DFT results

rhombohedral K₂CaC₂O₆ in No. 166
functional: r2SCAN+rVV10
theoretical bandgap: 5.13 eV

tetragonal Al₈Mn₄Ca in No. 139
functional: DFT-r2SCAN
magnetization M: 0.00 Bohr magnetons per atom

NaHF2 in P63/mmc
functional: optB86b-vdW
heat of formation: -2.06 eV atom⁻¹
observed: NaHF2 (R-3m): formation enthalpy -2.385 eV/atom (298.15 K, evaluated thermochemical table)

CaAl2Si2-type Cd₂BaAs₂
functional: r2SCAN+rVV10
magnetization M: 0.00 Bohr magnetons per atom

tetragonal PaGdO₄ in No. 123
functional: DFT-PBE
heat of formation: -3.66 eV atom⁻¹

tetragonal SnRhBa in No. 129
functional: DFT-PBE
heat of formation: -0.57 eV atom⁻¹

monoclinic LiK₂BO₃ in No. 5
functional: DFT-PBE
mean atomic volume: 14.1 Å³/atom
observed: volume 13.66 Å³/atom (diffraction)

monoclinic gallium sesquisulfide in No. 12
functional: r2SCAN, on the structure from r2SCAN, of the electrons alone, at long wavelengths
refractive index n (r2SCAN): 2.708
birefringence Δn (r2SCAN): 0.069
observed: Ga2S3 (β, monoclinic, Cc): size of the birefringence 0.0239 (single crystal)